| Compound | Space group | Theory | Result | observed |
|---|---|---|---|---|
| Be2CrF7 | R-3m | r2SCAN+U | E_f -3.30 eV atom⁻¹ | - |
| Na4NbS2F3 | P3m1 | HSE06+D3 | magnetic moment per atom 0.00 μ_B/atom | - |
| RbLiMnO3 | P-1 | r2SCAN+U | volume per atom 13.6 Å³/atom | - |
| K2CuF4 | P21/c | r2SCAN meta-GGA | E_f -2.53 eV atom⁻¹ | - |
| Ag2HgSiTe4 | Pmn21 | r2SCAN+rVV10 | shear elastic modulus 14 GPa; tensile modulus 38 GPa | - |
| rhombohedral YOF | - | r2SCANh | calculated band gap 6.38 eV | band gap = 7.2 eV (powder) |
| BiCuSeCl2 | Pnma | r2SCAN+rVV10 | ρ_calc 6.13 g/cm3; E_compound − E_competing phases 23 meV per atom; atomisation energy per atom 3.16 eV atom⁻¹ | - |
| ScMn6Al2Ge4 | P6/mmm | r2SCAN meta-GGA | ρ_calc 6.18 g/cm3; atomisation energy per atom 3.78 eV atom⁻¹; DOS at E_F 0.528 per eV per atom | - |